{"compound": "MgCdS2", "space_group": "P3m1", "system": "+1% uniaxial strain along [1-100]", "method": "PET-OMat-S (machine-learned potential)", "volume [A^3/atom]": 25}
{"compound": "Si3CGe2", "space_group": "P3m1", "method": "GFN1-xTB (tight binding)", "volume [A^3/atom]": 19}
{"compound": "bixbyite-type aluminum(III) oxide", "method": "SevenNet-l3i5 (machine-learned potential)", "volume [A^3/atom]": 9, "expt.": "Al2O3 (R-3c): volume 8.48 Å³/atom (diffraction)"}
{"compound": "strontium difluoride (SrF2)", "space_group": "Pnma", "method": "LDA", "volume [A^3/atom]": 14, "expt.": "SrF2 (Fm-3m): volume 15.54 Å³/atom (diffraction)"}
{"compound": "zirconium monosilicide (ZrSi)", "space_group": "Cmmm", "method": "LDA", "volume [A^3/atom]": 17, "expt.": "ZrSi (Cmcm): volume 17.49 Å³/atom (diffraction)"}
{"compound": "tetragonal TBCCO-2201", "system": "(100) biaxial strain, ε = +2.25%", "method": "MACE-MPA-0 (machine-learned potential)", "volume [A^3/atom]": 17, "expt.": "unstrained Tl2Ba2CuO6 (Cmce): volume 15.87 Å³/atom (diffraction)"}
{"compound": "GaAl3AsSb3", "space_group": "Cm", "system": "+1% biaxial strain in the (100) plane", "method": "PET-OMAD-S (machine-learned potential)", "volume [A^3/atom]": 28}
{"compound": "Sn3Ge2C9", "space_group": "R3m", "method": "GGA-PBE", "volume [A^3/atom]": 12}